Computed values

In₂BaO₄ (P2₁/m, monoclinic), ε_biax = +0.8% in the (100) plane
functional: hybrid DFT (HSE06)
theoretical Eg (direct): 3.716 eV
measured: unstrained In2BaO4 (monoclinic, P21/c): band gap = 2.8 eV (powder, diffuse reflectance)

Au₃AlO₆ (C2/m, monoclinic), -0.5% [010] uniaxial strain
functional: DFT-PBEsol
theoretical Eg (direct): 1.051 eV

Ti₃Br₂Cl₄ (P3m1, trigonal), using the Zr₃Br₂Cl₄ cell parameters
functional: GW (G₀W₀@HSE06)
theoretical Eg (direct): 0.968 eV

BAl₄PSb₄ (R3m, rhombohedral)
functional: hybrid DFT (HSE06)
remark: doubtful
theoretical Eg (direct): 0.401 eV